{"compound": "Ge2YGaTe5", "space_group": "#160", "method": "LDA", "calculated band gap [eV]": 0.00}
{"compound": "CuBiOTe", "space_group": "#129", "system": "biaxially strained by +0.5% in the (001) plane", "measured": "unstrained CuBiOTe (P4/nmm): band gap = 0.4 eV (approximate value)", "method": "PBE", "calculated band gap [eV]": 0.00}
{"compound": "Hf3SiO8", "space_group": "#71", "system": "+1.6% uniaxial deformation along [010]", "method": "HSE06@PBE", "calculated band gap [eV]": 4.65}
{"compound": "LaLuO3", "space_group": "#156", "system": "+2% [0001] uniaxial strain, lateral dimensions fixed", "measured": "LaLuO3 (Pnma): optical gap = 5.6 eV (at an unstated temperature, on a single crystal)", "method": "PBE0@PBE", "remark": "doubtful: the k-points may have missed a band edge, or a crossing of bands", "calculated band gap [eV]": 6.79}
{"compound": "trigonal Te", "space_group": "P3121", "measured": "band gap = 0.32 eV (298 K)", "method": "r2SCAN+D3(BJ)", "calculated band gap [eV]": 0.30}
{"compound": "Cd2TiGeO6", "space_group": "#146", "method": "AM05", "calculated band gap [eV]": 2.36}
{"compound": "RbYCr2O6", "space_group": "#123", "system": "spin-unpolarized", "method": "HSE06", "calculated band gap [eV]": 0.00}
{"compound": "InWO3", "space_group": "#221", "system": "+1.5% [001] uniaxial strain, lateral dimensions fixed", "method": "PBEsol", "calculated band gap [eV]": 0.00}
{"compound": "CaCdC2O6", "space_group": "#148", "method": "GW (G0W0 from PBEsol)", "calculated band gap [eV]": 6.04}
{"compound": "Ga2PAs", "space_group": "Cm", "system": "+4.5% biaxial strain in the (001) plane", "measured": "unstrained Ga2PAs (alloy, F-43m): band gap = 2.0 eV (300 K)", "method": "LDA", "remark": "doubtful: the gap is so narrow that the bands may be crossed or inverted", "calculated band gap [eV]": 0.03}
{"compound": "TiO2", "space_group": "#154", "measured": "TiO2 (TiO2(B)): band gap = 3.0 eV (n-type)", "method": "GFN1-xTB (tight binding)", "calculated band gap [eV]": 3.13}
{"compound": "BaIrO3", "space_group": "#221", "measured": "BaIrO3 (9R, C2/m): optical gap = 0.15 eV (single crystal, approximate, gap opening below the 180 K magnetic transition)", "method": "r2SCAN", "calculated band gap [eV]": 0.00}
{"compound": "Mo2SeTe3", "space_group": "#156", "system": "+2% uniaxial deformation along [11-20]", "method": "BLYP", "calculated band gap [eV]": 0.45}
{"compound": "InAlSe3", "space_group": "#12", "system": "+1.5% uniaxial deformation along [100]", "method": "vdW-DF", "calculated band gap [eV]": 0.17}
{"compound": "WRh", "space_group": "#187", "measured": "WRh (phase not stated): band gap = 0 eV (a metal, no gap)", "method": "SCAN", "calculated band gap [eV]": 0.00}
{"compound": "SrZrO2Se", "space_group": "#123", "method": "r2SCANh", "calculated band gap [eV]": 3.09}
{"compound": "GaBN2", "space_group": "R3m", "system": "at 20 GPa", "method": "HSE06@PBE", "calculated band gap [eV]": 4.10}
{"compound": "MgZnTe2", "space_group": "P-4m2", "method": "WC", "calculated band gap [eV]": 1.50}
{"compound": "Cs2PtSi2", "space_group": "P-3m1", "method": "MS2", "calculated band gap [eV]": 0.48}
{"compound": "Fe2CoPt", "space_group": "P-6m2", "method": "r2SCAN", "calculated band gap [eV]": 0.00}
{"compound": "Cd2Hg3ZnTe6", "space_group": "#156", "system": "30% unlike-species pairs, P3m1 ordering", "method": "r2SCAN", "remark": "doubtful: the gap is so narrow that the bands may be crossed or inverted", "calculated band gap [eV]": 0.07}
{"compound": "MoPtS4", "space_group": "#164", "system": "-1% uniaxial deformation along [0001]", "method": "GFN1-xTB (tight binding)", "calculated band gap [eV]": 0.00}
{"compound": "chalcopyrite ZnSnAs2", "measured": "band gap = 0.73 eV", "method": "r2SCAN", "calculated band gap [eV]": 0.36}
{"compound": "HfW2MoN4", "space_group": "P-3m1", "method": "PBE", "calculated band gap [eV]": 0.00}
{"compound": "Zr4HfO10", "space_group": "#166", "method": "r2SCAN+rVV10", "calculated band gap [eV]": 3.94}
{"compound": "GdTaP2Cl2", "space_group": "#166", "method": "HSEsol", "calculated band gap [eV]": 0.00}
{"compound": "B1 NaF", "measured": "band gap = 11.6 eV (NaCl structure)", "method": "rSCAN", "calculated band gap [eV]": 7.28}
{"compound": "ScB3N4", "space_group": "#44", "system": "at 3 GPa", "method": "LDA", "calculated band gap [eV]": 1.68}
{"compound": "SnCdTe2", "space_group": "#160", "method": "HSE06@PBE", "remark": "doubtful: the step to a band edge, which was taken from another method's bands, may not hold here", "calculated band gap [eV]": 0.35}
{"compound": "Mg2Cd4S3Se3", "space_group": "P3m1", "system": "at 8 GPa", "method": "r2SCAN", "calculated band gap [eV]": 1.74}
{"compound": "ScInN2", "space_group": "#65", "method": "PBE", "calculated band gap [eV]": 1.28}
{"compound": "Ba2SbNbTe6", "space_group": "#164", "system": "at 2 GPa", "method": "PBEsol", "calculated band gap [eV]": 0.00}